Calculated properties

* ordered In0.625Ga0.375Se (space group Pm): DFT (PBEsol) computed minimum vertical band gap 0.982 eV
* Sr3HfTiO7 (space group I4mm), +0.75% biaxial strain parallel to (110): DFT (PBEsol) computed minimum vertical band gap 2.119 eV
* scheelite-type scandium orthovanadate, uniaxial [110] strain of -2.4%, laterally clamped: HSE06 hybrid DFT computed minimum vertical band gap 4.010 eV, E_strain 5.738 meV per atom, longitudinal stress in uniaxial tension (+) or compression (−) -6.937 GPa [measured: unstrained ScVO4 (I41/amd): optical gap 3.49 eV (77 K, lowest band of the luminescence excitation spectrum)]
* TlOBr (space group Pmmn): r²SCAN+D3(BJ) computed minimum vertical band gap 1.138 eV